| formula | space group | case | theory | result | measured |
|---|---|---|---|---|---|
| Ti4RuAlC2 (titanium ruthenium aluminum carbide) | P-6m2, hexagonal | - | DFT-PBEsol | density of states N(E) averaged over approximately EF ± 0.2 eV 0.653 states/eV per atom; Hill-averaged shear modulus GH 85.16 GPa; isotropic Young's modulus in the Voigt–Reuss–Hill (VRH) scheme 220.1 GPa; C11 335.5 GPa; C12 85.05 GPa; C13 109.5 GPa | - |
| SrCaNi2Zn intermetallic | Imm2, orthorhombic | on the lattice of SrCaPd2Zn | MS-PBEl | density of states N(E) averaged over approximately EF ± 0.2 eV 0.577 states/eV per atom | - |
| CeCuGe | P63/mmc | - | AM05 | density of states N(E) averaged over approximately EF ± 0.2 eV 2.764 states/eV per atom; near-EF spin polarization 72.93 %; maximum site-projected spin moment 0.667 μB | ordered moment 1.11 μB (for Ce, 1.5 K, neutron powder diffraction) |
| CaRhNiSi2 (calcium rhodium nickel silicide) | I-4m2, tetragonal | +2.4% uniaxial strain along [110], other dimensions held | DFT-PBEsol | density of states N(E) averaged over approximately EF ± 0.2 eV 0.586 states/eV per atom; strain energy 5.109 meV atom⁻¹; tension-positive uniaxial stress 4.043 GPa | - |
| Lu3N2 | P-3m1 | on the lattice of Sc3N2 | DFT-HSE06 | density of states N(E) averaged over approximately EF ± 0.2 eV 0.205 states/eV per atom | - |
| D022 VNi3 | I4/mmm | -1.5% biaxial strain in the (001) plane | TM | density of states N(E) averaged over approximately EF ± 0.2 eV 0.664 states/eV per atom; ⟨vF⟩ 2.814 10⁵ m/s; strain energy 5.581 meV atom⁻¹; avg. in-plane stress (+ = tension) -5.319 GPa | - |
| BaMgCu2Si2 (barium magnesium copper silicide) | P-3m1, trigonal | - | HISS | density of states N(E) averaged over approximately EF ± 0.2 eV 0.372 states/eV per atom | - |
| Ca2MgPd2 intermetallic | Immm, orthorhombic | +2.4% biaxial strain in the (001) plane | DFT-PBEsol | density of states N(E) averaged over approximately EF ± 0.2 eV 0.425 states/eV per atom; strain energy 9.235 meV atom⁻¹; avg. in-plane stress (+ = tension) 2.703 GPa | - |
| Cr2AlB (chromium aluminum boride) | P6_3/mmc, hexagonal | +0.8% uniaxial strain along [11-20] | DFT (LDA) | density of states N(E) averaged over approximately EF ± 0.2 eV 0.848 states/eV per atom; strain energy 0.561 meV atom⁻¹; tension-positive uniaxial stress 2.130 GPa | - |
| AlRuAs | P4/nmm | - | DFT (LDA) | density of states N(E) averaged over approximately EF ± 0.2 eV 0.288 states/eV per atom | - |
| SrCaLa2Au intermetallic | P4/mmm, tetragonal | - | SG4 | density of states N(E) averaged over approximately EF ± 0.2 eV 1.555 states/eV per atom | - |
| NbRu3 intermetallic | I4/mmm, tetragonal | - | LAK | density of states N(E) averaged over approximately EF ± 0.2 eV 0.976 states/eV per atom; ⟨vF⟩ 4.803 10⁵ m/s | - |